DFT results

When the Ni2CrWO8(001) surface (Pmmn) is calculated with r2SCAN, the surface energy is 0.75 J/m2.
We ran r2SCAN on CaAgI3 (C2/c) and found that its shear modulus is 5 GPa and its Young's modulus is 13 GPa.
When Rb3Ca2VMo2O12 (C2/c) is calculated with a fit to the RPA's screening (on r2SCAN's bands), the inverse range of the screening is 1.29 Å⁻¹.
We ran r2SCAN on Hf3TaWReB4 (Pm) and found that its volume is 12.8 Å³/atom.
We ran AMSET without the carriers' screening of phonons (r2SCAN's bands fitted to HSE06's, with spin-orbit coupling) on CuAu2VTe4 (P-42m) (temperature: 600, bands: hse06, carriers: holes, doping: 19) and found that its mobility of holes at 600 K by AMSET is 109 cm²/(V s), its mobility of holes at 600 K by AMSET along the second-best axis is 154 cm²/(V s), its share of polar phonons in the pure crystal's scattering of holes at 600 K is 91 %, its rate at which polar phonons scatter holes in the pure crystal at 600 K is 38.3 per ps, its mobility with 10¹⁹ holes per cm³ at 600 K by AMSET is 81 cm²/(V s) and its conductivity with 10¹⁹ holes per cm³ at 600 K by AMSET is 131 S/cm.
We ran r2SCAN on the AgBi3O6(011) surface (P21/c) and found that its ionization energy is 5.57 eV.
We ran r2SCAN+rVV10 on Rb2AgInSb2 (Ibam) and found that its net magnetic moment is 0.00 μB/atom.
We ran r2SCAN+U on Cu2Ta4O11 (P212121) and found that its volume is 12.3 Å³/atom.
When LiAlGe5 (C2) is calculated with r2SCAN+rVV10, the shear modulus is 35 GPa and the Young's modulus is 89 GPa.
When Sr2La3C10 (I4/mmm) is calculated with r2SCAN, the density is 4.47 g/cm³, the energy above competing phases is 32 meV/atom, the cohesive energy is 6.32 eV/atom and the states at Fermi level is 0.23 per eV per atom.
We ran r2SCAN, for the best-conducting or the mean polarisation on BaAg2 (P6/mmm) (remark: above a zero of ε1 at 1.35 eV that is too damped to count) and found that its energy of the lowest plasmon for the best-conducting or the mean polarisation is 7.77 eV.
When KCaAg8Au2 (Pmmm) is calculated with r2SCAN, the phonon-limited resistivity at 300 K along the best direction in r2SCAN is 5.46 μΩ cm, the ratio of the highest to the lowest resistivity by direction in r2SCAN is 2.68, the phonon-limited resistivity at 77 K by Ziman's formula in r2SCAN is 2.07 μΩ cm, the rise of the phonon-limited resistivity with temperature at 300 K in r2SCAN is 0.341 % per K, the Drude lifetime of the electrons at 300 K in r2SCAN is 15.2 fs and the plasma energy in r2SCAN is 5.89 eV.
When the TiTe3(10-1) surface (P21/m) is calculated with r2SCAN+rVV10, the work function is 4.59 eV.
We ran r2SCAN+U on CuPt2SnO7 (P-1) and found that its largest atomic moment is 0.68 μB, its magnetisation is 0.00 T and its lead of parallel spins over the best other order is -4 meV per magnetic atom.
When Zn2SnAs2Se (I-4m2) is calculated with HSE06, the computed least direct gap is 0.96 eV.
When Sr2Sb2O5 (P21/m) is calculated with r2SCAN, the net magnetic moment is 0.00 μB/atom.
When pseudowollastonite-type SrGeO3 (C2/c) is calculated with G0W0 with spin-orbit coupling, the computed band gap is 6.43 eV. When SrGeO3 (C2/c) is measured, the band gap is 5.2 eV (optical transmission).
We ran r2SCAN on MgZn2O3 (P63mc) (temperature: 300, grain: 20) and found that its lattice thermal conductivity along c at 300 K by the Boltzmann equation in r2SCAN is 25.69 W/(m K).
We ran r2SCAN+U+rVV10 on VOF2 (Cmcm) and found that its density is 3.71 g/cm³ and its energy above competing phases is 100 meV/atom. In the lab, VOF2 (phase not stated) shows a density of 3.396 g/cm³ (293 K, pycnometry).
When Ca2TeBr2 (R3m) is calculated with HSE06+D3, the volume is 30.9 Å³/atom.
We ran r2SCAN+rVV10 on CaZr3S6 (C2/m) and found that its net magnetic moment is 0.00 μB/atom.
We ran r2SCAN on Ag6Al7O12 (C2/m) and found that its density is 6.22 g/cm³, its cohesive energy is 5.35 eV/atom and its states at Fermi level is 0.056 per eV per atom.
When Li3Ta2NbIr3Ga3 (P3m1) is calculated with r2SCAN+rVV10, the net magnetic moment is 0.00 μB/atom.
When trirutile Ta2VO6 is calculated with HSE06, the computed band gap is 1.47 eV.
When SnSe (Pnma) is calculated with HSE06+D3, the net magnetic moment is 0.00 μB/atom.
When Sr8As5Br (I-4) is calculated with r2SCAN+rVV10, the net magnetic moment is 0.00 μB/atom.
When HfTiN2 (P4/mmm) is calculated with r2SCAN, the volume is 10.7 Å³/atom.
We ran Boltzmann equation in PET-OMat, on a structure that the potential relaxed and DFT didn't on MnPdPt2O6 (Cmmm) (temperature: 300) (remark: without scattering by spins) and found that its mean lattice thermal conductivity at 300 K by the Boltzmann equation in a learned potential is 30.92 W/(m K), its lattice thermal conductivity in its best direction at 300 K by the Boltzmann equation in a learned potential is 45.03 W/(m K), its lattice thermal conductivity in its worst direction at 300 K by the Boltzmann equation in a learned potential is 19.39 W/(m K), its ratio of the best direction's lattice thermal conductivity to the worst's at 300 K by the Boltzmann equation in a learned potential is 2.32, its mean lattice thermal conductivity with one isotope of each element at 300 K by the Boltzmann equation in a learned potential is 31.51 W/(m K) and its lattice thermal conductivity along a at 300 K by the Boltzmann equation in a learned potential is 28.34 W/(m K).
We ran DD-RSH-CAM with spin-orbit coupling on Ba3PbS4 (Pm-3m) and found that its computed excess of the least direct gap over the band gap by DD-RSH-CAM is 0.00 eV.
We ran r2SCAN on YScTe2 (P-3m1) and found that its volume is 27.7 Å³/atom.
When Mn4GeSi3 (R3) is calculated with r2SCAN, the density is 6.40 g/cm³, the energy above competing phases is 70 meV/atom, the cohesive energy is 4.09 eV/atom and the states at Fermi level is 0.29 per eV per atom.
When Na4Tl4Al6Si6O24BrF (P2) is calculated with r2SCAN, the volume is 16.0 Å³/atom.